{"compound": "Sn4S7Se", "space_group": "Cm", "system": "-3% biaxial strain in the (100) plane", "method": "SevenNet-l3i5+D3(BJ) (machine-learned potential)", "volume [Å3/atom]": 22.2}
{"compound": "titanium trichloride (TiCl3)", "space_group": "P-31m", "experimental value": "TiCl3 (R-3): volume = 24.04 Å³/atom (diffraction)", "method": "rev-vdW-DF2", "volume [Å3/atom]": 22.3}
{"compound": "YAlSi2O7", "space_group": "C2", "method": "DFT (r2SCAN)", "volume [Å3/atom]": 10.9}
{"compound": "GaTlPAs", "space_group": "Pmm2", "system": "(001)-plane biaxial strain: +0.75%", "method": "MACE-MPA-0 (machine-learned potential)", "volume [Å3/atom]": 25.8}
{"compound": "Sn2SSe", "space_group": "Pmm2", "method": "SevenNet-0 (machine-learned potential)", "volume [Å3/atom]": 27.0}
{"compound": "Ti4C3", "space_group": "R3m", "method": "DFT (PBEsol)", "volume [Å3/atom]": 11.3}
{"compound": "Sn7Si", "space_group": "P3m1", "system": "(10-10)-plane biaxial strain: -0.75%", "method": "DFT (PBEsol)", "volume [Å3/atom]": 32.6}
{"compound": "diamond cubic silicon", "space_group": "Fd-3m", "experimental value": "volume = 20.02 Å³/atom (300 K, diffraction)", "method": "DFT-LDA", "volume [Å3/atom]": 19.7}
{"compound": "tetragonal BaTiO3", "space_group": "P4mm", "system": "-4.5% uniaxial strain along [001]", "experimental value": "unstrained BaTiO3 (P4mm): volume = 12.86 Å³/atom (diffraction)", "method": "DFT (PBE)", "volume [Å3/atom]": 13.2}
{"compound": "SnSiO4", "space_group": "P21", "system": "(100)-plane biaxial strain: -0.8%", "method": "DFT (PBE)", "volume [Å3/atom]": 18.1}
{"compound": "NbAlPbLaO6", "space_group": "P4/nmm", "method": "r2SCAN+rVV10", "volume [Å3/atom]": 12.1}
{"compound": "alpha-cristobalite silica", "space_group": "P41212", "system": "+2% [110] uniaxial strain", "experimental value": "unstrained SiO2 (P41212): volume = 14.27 Å³/atom (296 K, diffraction)", "method": "DFT (PBE)", "remark": "doubtful: the reference from which the result counts may be unsound", "volume [Å3/atom]": 14.5}